Computed values

DFT-r2SCAN run on Hg4MgS4Se [R3m, no. 160] finished: formation energy = -0.48 eV per atom
DFT (LDA) run on AsAu2 [Fm-3m, no. 225] finished: volume = 19.4 Å³ per atom
DFT-PBEsol run on As4CsMg3RbSi [P2, no. 3] finished: calculated smallest direct gap = 1.228 eV
MACE-MPA-0 (machine-learned potential) run on stannic oxide [Ibam, no. 72] finished: volume = 17.7 Å³ per atom [measured: SnO2 (P42/mnm): volume 11.92 Å³/atom (diffraction)]